Computed values

Task: estimate the HSEsol result for hcp Hf (space group P63/mmc) (-1% biaxial strain in the (10-10) plane).
Answer: calculated band gap 0.00 eV
In experiments on unstrained Hf (P63/mmc), the band gap is 0 eV (a metal, no gap).

Task: estimate the HISS result for SnTi2Te6 (space group P-31m).
Answer: calculated band gap 0.00 eV

Task: estimate the vdW-DF-C09 result for Ni$_5$InTe (nickel indium telluride) (space group P4/mmm, tetragonal).
Answer: calculated band gap 0.00 eV

Q: What does AM05 give for Ba$_2$AlBiO$_6$ (barium aluminum bismuth oxide) (space group Fm-3m, cubic)?
A: The calculated band gap is 0.00 eV.